Computed values

fluorite-type NiSi₂ was studied in SOGGA11, where its density of states within about 0.4 eV of the Fermi level equals 0.379 states/eV per atom.
A neutral missing indium atom (VIn) (site 1 of 3) in ordered In₀.₃₇₅Ga₀.₅Al₀.₁₂₅As (space group No. 8) (32-atom supercell, elemental reference states) was studied in vdW-DF2 (remark: doubtful: it includes the strain energy of another functional's geometry), where its defect formation energy equals 1.6 eV.
Neutral antisite sulfur on the silver sublattice (SAg) in SrLaAgS₂Te (space group No. 63) (36-atom supercell, elemental reference states) was studied in r²SCAN, where its defect formation energy equals 1.6 eV.
The (100) facet of Ni₄Au₃ (space group No. 139) (film 4.1 angstroms in thickness) was studied in PBEsol+SOC, where its net moment equals 0.4 μB per atom.
ordered Na₀.₈₇₅Li₀.₁₂₅O (space group No. 12) was studied in BLYP+D3 (remark: doubtful: it includes the strain energy of another functional's geometry), where its energy of formation equals -1.5 eV per atom.
Within SOGGA, the (110) surface of Cu2CdGeSe4 (space group Pmn21) (10.4 Å film) is found to have an ionization potential of 4.8 eV.
Within WC, a neutral missing oxygen atom (VO) (site 6 of 6) in RbAuI₄O₁₂ (space group No. 1) (cell size N_atoms = 36) is found to have a calculated widest gap near the Fermi level of 1.069 eV and a calculated gap between filled and empty levels of 1.069 eV. As measured, undoped RbAuI4O12 (C2) has a band gap of 2.5 eV.
Ge substituting for Al in YAlN2 (space group P-4m2) (1 in 8) was studied in GGA-PBEsol, where its substitution energy equals 2.8 eV.
Ta₅Mo (space group No. 12) was studied in GGA-PBEsol, where its elastic Debye temperature equals 268.9 K.
The (110) facet of RuH (space group No. 225) (film 8.4 angstroms in thickness) was studied in HISS, where its work function equals 4.1 eV.
Within r²SCAN, ordered Zr₀.₅Ti₁.₅Ge (space group No. 107) is found to have a volume of 17 Å³ per atom.
A nitrogen dopant on an oxygen site (N_{O}) in VOF (space group No. 62) (1/8 substitution) was studied in r2SCAN+D3(BJ)-ATM, where its net spin moment of the cell equals 15 μB and its largest spin moment on one atom equals 1.690 μB.
A fluorine dopant on an oxygen site (FO) (5-fold site) in MgLa₂TiO₆ (space group No. 12) (1/18 substitution) was studied in r2SCAN+D3(BJ), where its calculated widest gap near the Fermi level equals 3.674 eV and its calculated gap between filled and empty levels equals 0.000 eV.
The (010) surface of CaLaAgSe3 (space group P21/m) (8.3 Å film) was studied in GGA-PBEsol (remark: doubtful: this method may have relaxed the cell to another structure than the given one), where its electron affinity equals 3.7 eV.
Within HSE, a neutral missing germanium atom (VGe) in La₃AgAl₃Ge₂ (space group No. 157) (cell size N_atoms = 27) is found to have a density of states within about 0.4 eV of the Fermi level of 0.390 states/eV per atom.
The (112̄0) facet of MoNi₂ (space group No. 191) (film 10.1 angstroms in thickness) was studied in GAM (remark: doubtful: it includes the strain energy of another functional's geometry), where its surface energy equals 2.7 J/m².
Within HSE, the (11-20) surface of Hf2S (space group P63/mmc) (5.0 Å film) is found to have a work function of 3.5 eV.
Within PET-OMat-S (machine-learned potential), a neutral missing aluminum atom (VAl) (site 3 of 4) in CaMg₃Al₈ (space group No. 156) (36-atom supercell, elemental reference states) is found to have a defect formation energy of 0.9 eV.
Sb substituting for Ta in TaMoN (space group P4/nmm) (1 in 8) was studied in rMS-RPBEl (remark: doubtful: it includes the strain energy of another functional's geometry), where its substitution energy equals 4.6 eV.
Within GGA-PBEsol, the (110) facet of ordered TaW₀.₅Mo₀.₅ (space group No. 123) (film 6.8 angstroms in thickness) is found to have a surface energy of 3.2 J/m².
CsMnBiCl6 (space group P312) was studied in r2SCAN+rVV10, where its net moment equals 0.6 μB per atom.
The (101) surface of LaCoAs2 (space group P4/nmm) (10.9 Å film) was studied in PBEsol+DMFT, where its largest lasting moment of a d shell in the paramagnet equals 0.317 μB, its largest instantaneous moment of a d shell equals 1.446 μB and its mass enhancement of the quasiparticles equals 1.329.
Within r²SCAN, a molybdenum dopant on an iron site (MoFe) in ScFeC₂ (space group No. 129) (1/8 substitution) (remark: doubtful: it includes the strain energy of another functional's geometry) is found to have a substitution energy of 1.4 eV.
Within HSE03+SOC, the (11-20) surface of GaAl3N3As (space group P3m1) (6.5 Å film) is found to have an electron affinity of 3.5 eV.